First-principles data

spinel CdAl2S4 (Fd-3m) by r²SCAN => bulk modulus 88 GPa [measured: CdAl2S4 (I-4): bulk modulus 44.6 GPa (powder, high-pressure X-ray diffraction)]
TaW2C3 (P63/mmc) by r²SCAN => bulk modulus 376 GPa
CuNi2Se6 (P2_1/c) by r²SCAN => bulk modulus 76 GPa
W3Ni2Ir3 (Amm2) by r²SCAN => bulk modulus 329 GPa
CoAsTe (P2_13) by r2SCAN+rVV10 => bulk modulus 120 GPa
ordered Hf0.25Ti0.75O2 (C222) by r²SCAN => bulk modulus 197 GPa
Co2NiCuAl6 (P3m1) by r²SCAN => bulk modulus 142 GPa
Co7AuAs16O48 (C2/m) by r2SCAN+U => bulk modulus 165 GPa
Rh2In3Sb (Fmm2) by r²SCAN => bulk modulus 105 GPa
Ca3Y2Hf7In2Te5 (I4/mmm) by GGA-PBEsol => bulk modulus 69 GPa
Co3GeSi5 (P3m1) by r²SCAN => bulk modulus 187 GPa
CsSrRu3RhAs4 (Pmm2) by r²SCAN => bulk modulus 62 GPa